According to PET-MAD-S 1.6 (machine-learned potential), SnInSb (space group P6$_{3}$mc) has a G$_{H}$ of 16.83 GPa, an E$_{Hill}$ of 42.45 GPa, an elastic stiffness coefficient c$_{11}$ of 52.63 GPa, an elastic stiffness coefficient c$_{12}$ of 24.08 GPa, an elastic stiffness coefficient c$_{13}$ of 21.37 GPa and an elastic stiffness coefficient c$_{33}$ of 34.84 GPa.
At the r2SCAN+SOC level, the (100) face of AlGaPt$_{2}$Sr (space group I$\bar{4}$m2) (4.2 Å film) shows a calculated E$_{g}$ of 0.0 eV.
According to PBEsol, the (101) face of AlAuS$_{2}$ (space group P4$_{2}$/m) (8.3 Å film) has an electron affinity χ of 4.1 eV.
According to PBEsol+D3, GeO$_{2}$ (space group Pnma) has a calculated smallest direct gap of 3.145 eV. As measured, GeO2 (rutile, P42/mnm) has a band gap of 4.68 eV (10 K, optical absorption).
According to r2SCAN, the (100) surface of CaTaIr (space group P4/nmm) (6.7 Å film) has a ⟨d$_{NN}$⟩ of 2.731 angstrom, a z$_{max}$ − z$_{min}$ of the slab's atomic positions of 4.393 angstrom and a closest atom–atom distance of 2.433 angstrom.
At the HSE06 level, the (010) face of ZnCd$_{2}$PbSe$_{4}$ (space group Cm) (10.6 Å film) shows an electron affinity χ of 3.7 eV.
At the HSE06 level, Ge substituting for Al in Al4P3As (space group I-42m) (1 in 16) shows a calculated largest E$_{g}$ near the Fermi energy of 1.760 eV and a calculated energy separation between the highest filled and lowest empty states of 0.000 eV.
At the BLYP level, the (110) face of Ru$_{3}$Ti$_{2}$Y (space group P4/mmm) (6.6 Å film) (remark: doubtful) shows a D(E) averaged from about 0.2 eV below to about 0.2 eV above E$_{F}$ of 1.050 states/eV per atom.